Computed values

Zr2Ti2Pd3PtSi4 [Fmm2] by PBEsol → longitudinal speed of sound in a polycrystal 5.832 km/s, transverse speed of sound in a polycrystal 2.987 km/s, elastic Debye temperature 384.2 K
tetragonal Cs2GeCl2I2 [No. 139] by LDA → calculated smallest direct gap 1.594 eV
B2PAs [P-4m2], +0.75% biaxial strain in the (100) plane by PET-OMat-S (machine-learned potential) → lowest optical phonon at the zone centre (negative if imaginary) 252.5 cm⁻¹
Ca2SnGeTe4 [P2/m] by MS1 → volume 32 Å³/atom
Hf4SnPN2 [P-6m2] by PBEsol → lowest optical phonon at the zone centre (negative if imaginary) 71.44 cm⁻¹, resistivity from phonons at 300 K (in the basal plane) 13.25 μΩ cm, resistivity from phonons at 300 K (along c) 41.60 μΩ cm, electron-phonon coupling constant λ 0.315, electrons' mean free path at 300 K 9.915 nm
rhombohedral ZrSn2S6 [No. 148] by rVV10 (remark: without LO-TO splitting) → highest zone-center phonon 306 cm-1
monoclinic SrGe2Br6 [No. 12] by HSE06 → calculated band gap 3.3 eV
monoclinic Bi4TeSe5 [No. 8] by PET-MAD-S 1.6+D3(BJ) (machine-learned potential) → volume 30 Å³/atom
Rb2H2Te [C2/c], +1.6% biaxial strain in the (100) plane by DD-RSH-CAM → calculated smallest direct gap 5.083 eV
Fr2KInH2F4 [I4/mmm] by DD-r²SCANH+SOC → calculated smallest direct gap 8.704 eV
paramontroseite VO2 [No. 62], biaxially strained by -1% in the (001) plane by r2SCAN → volume 10 Å³/atom [measured: unstrained VO2 (Pnma): volume = 11.21 Å³/atom (diffraction)]
tetragonal ScZrNi2 [No. 123] by MACE-MPA-0 (machine-learned potential) → shear modulus (Hill average) 39.20 GPa, Young's modulus (Hill average) 105.1 GPa, elastic constant C11 166.9 GPa, elastic constant C12 82.65 GPa, elastic constant C13 80.26 GPa, elastic constant C33 168.2 GPa